With DFT (PBE), we obtain for cubic perovskite lanthanum titanium trioxide an average volume per atom of 12.4 Å^3/atom. As measured, it has a volume of 12.05 Å³/atom (diffraction).
With PET-OMAD-S (machine-learned potential), we obtain for platinum an average volume per atom of 15.0 Å^3/atom. As measured, it has a volume of 15.08 Å³/atom (diffraction).